Calculated properties

formula; symmetry; case; theory; remark; result; measured
CaPb₂Br₆; -; substitutional sulfur impurity at the bromine site (S_Br) (next to 3 Pb) in a sheet, 1 out of 18; HISS; -; "calculated widest gap near the Fermi level 2.534 eV; calculated gap between filled and empty levels 1.570 eV; net spin moment of the cell 1 μB; largest spin moment on one atom 0.534 μB"; -
LaAlO₃; No. 74; substitutional gallium impurity at the aluminum site (Ga_Al), 1 out of 12; HSE06 hybrid DFT; -; "calculated widest gap near the Fermi level 5.255 eV; calculated gap between filled and empty levels 5.255 eV"; undoped LaAlO3 (rhombohedral perovskite, R-3c): band gap 5.5 eV (single crystal, 300 K, VUV optical absorption)
Sr₂GeSe₄; No. 40; substitutional sulfur impurity at the selenium site (S_Se) (3-fold site), 1 out of 16; HISS; -; "calculated widest gap near the Fermi level 3.159 eV; calculated gap between filled and empty levels 3.159 eV"; undoped Sr2GeSe4 (Ama2): band gap 2.0 eV (optical)
hexagonal perovskite BaNiO₃; -; substitutional germanium impurity at the nickel site (Ge_Ni), 1 out of 6; HSE06 hybrid DFT; -; "calculated widest gap near the Fermi level 3.364 eV; calculated gap between filled and empty levels 3.364 eV"; -
BSi₂P; No. 122; substitutional antimony impurity at the phosphorus site (Sb_P), 1 out of 16; DFT-LDA; -; "calculated widest gap near the Fermi level 0.256 eV; calculated gap between filled and empty levels 0.256 eV"; -
Sr₄PbS₅; No. 139; substitutional antimony impurity at the sulfur site (Sb_S) (next to 6 Sr), 1 out of 25; r²SCANh; doubtful: the run may have ended in a false, metastable or unconverged electronic or spin state; "calculated widest gap near the Fermi level 1.427 eV; calculated gap between filled and empty levels 0.000 eV"; -
KAs₄O₆Br; No. 191; substitutional cadmium impurity at the arsenic site (Cd_As), 1 out of 12; DFT (PBEsol); -; "calculated widest gap near the Fermi level 2.901 eV; calculated gap between filled and empty levels 0.000 eV"; -
baddeleyite-type TaNO; -; -; vdW-DF-cx; -; "calculated widest gap near the Fermi level 1.846 eV; calculated gap between filled and empty levels 1.846 eV"; band gap 2.5 eV (approximate value)
Cd₂ZnWO₆; No. 14; substitutional mercury impurity at the zinc site (Hg_Zn), 1 out of 4; GW (G₀W₀@PBEsol); -; "calculated widest gap near the Fermi level 2.625 eV; calculated gap between filled and empty levels 2.625 eV"; -
Mg2SiO4; P-3m1; -; DSH; -; "calculated widest gap near the Fermi level 8.926 eV; calculated gap between filled and empty levels 8.926 eV"; Mg2SiO4 (forsterite, Pnma): optical gap 7.5 eV (single crystal, onset of absorption, possibly excitonic, band gap may be higher, optical transmission)
S; No. 19; -; RS-DDH; -; "calculated widest gap near the Fermi level 2.924 eV; calculated gap between filled and empty levels 2.924 eV"; S (native sulfur, Fddd): band gap 2.6 eV (approximate)
Na₂MnTeO₆; No. 146; -; r2SCAN meta-GGA; -; "calculated widest gap near the Fermi level 2.291 eV; calculated gap between filled and empty levels 2.291 eV"; -
Hf3ZrO8; Pm; -; GW (G₀W₀@r²SCAN); -; "calculated widest gap near the Fermi level 4.643 eV; calculated gap between filled and empty levels 4.643 eV"; -
MgZnSn₂As₄; No. 82; -; HSE06 hybrid DFT; -; "calculated widest gap near the Fermi level 1.005 eV; calculated gap between filled and empty levels 1.005 eV"; -
Ga7CuTe9; P1; close pair; DFT (PBEsol); -; "calculated widest gap near the Fermi level 0.266 eV; calculated gap between filled and empty levels 0.266 eV"; -
alpha-Cu₃V₂O₈; -; substitutional ruthenium impurity at the vanadium site (Ru_V), 1 out of 4; M06-SX; doubtful; "calculated widest gap near the Fermi level 2.006 eV; calculated gap between filled and empty levels 2.006 eV; net spin moment of the cell 1 μB; largest spin moment on one atom 0.788 μB"; undoped Cu3V2O8 (P-1): band gap 2.18 eV (powder, diffuse reflectance)